Computed values

DFT-PBEsol predicts that a neutral hydrogen interstitial (Hᵢ) in HfZrO₄ (hafnium zirconate) (No. 88) (24-atom host supercell, chemical potentials taken from the elemental phases) has a formation enthalpy of 2.77 eV.
DFT-PBEsol gives WRuB4 (P-6m2) a C33 of 941.0 GPa, a C44 of 239.5 GPa, an isotropic Poisson ratio (VRH) of 0.220, a longitudinal wave velocity of the polycrystalline aggregate of 7.815 km/s, a v_t (polycrystal) of 4.685 km/s and an elastic Debye temperature θ_D of 739.5 K.
PET-OMAD-S (machine-learned potential) predicts that CaCu3PdZn2 (Fmm2) has a v_t (polycrystal) of 2.187 km/s and an elastic Debye temperature θ_D of 298.4 K.
TASK gives the BaCd(110) surface (No. 221) (slab thickness = 5.9 Å) a DOS within ~0.2 eV of E_F of 0.901 states/eV per atom.
HISS gives NbW₆Al (No. 12) a DOS within ~0.4 eV of E_F of 0.403 states/eV per atom.
DFT-PBEsol predicts that Cu substituting for Al in AlSb (F-43m) (1 in 27) has a ΔE_sub of 1.45 eV.
DFT-PBEsol predicts that Ru₃Rh₂Co₇ (No. 156) has a DOS within ~0.4 eV of E_F of 1.179 states/eV per atom, a DOS spin polarization near E_F of -9.02 % and a largest local magnetic moment (spin contribution) of 1.737 μB.
DFT-PBEsol predicts that cubic Laves phase NbCr₂ has a DOS within ~0.4 eV of E_F of 1.131 states/eV per atom.
HSE12s gives ThS₂ (thorium disulphide) (No. 225) a calculated E_g of 3.22 eV.
Experimentally, Cs4PbBr6 (R-3c) has an optical gap of 3.9 eV (Pb2+ A-band transition energy). DD-RSH-CAM gives zero-dimensional perovskite tetracesium lead hexabromide (No. 167) a calculated largest energy gap near the Fermi level of 6.291 eV and a calculated HOMO-LUMO gap of 6.291 eV.
hybrid DFT (HSE06) gives the (101) surface of Sc2Rh4Pt2B (I4/mmm) (4.6 Å film) a work function Φ of 4.68 eV.
TASK gives magnesium-site chromium (Cr_{Mg}) in rocksaline MgMoN₂ (1/8 substitution) a total magnetic moment per cell of 3.999 μB and a largest local magnetic moment (spin contribution) of 3.508 μB.
optB88-vdW gives Sr₂ScAgTe₄ (No. 10) a formation energy from the elements of -1.29 eV/atom.
r2SCAN+D3(BJ) gives Zr₂Sn₂PtS₁₀ (No. 164) a calculated largest energy gap near the Fermi level of 0.896 eV and a calculated HOMO-LUMO gap of 0.896 eV.
hybrid DFT (HSE06) predicts that copper-site palladium (Pd_{Cu}) in NbIrCu₄ (No. 216) (1/16 substitution) has a DOS within ~0.4 eV of E_F of 0.276 states/eV per atom.
OFR2 gives a neutral Ag-on-Au antisite (next to 4 Ag and 8 Au) in Au4Ag (I4/mmm) (25-atom cell) a DOS within ~0.4 eV of E_F of 0.260 states/eV per atom.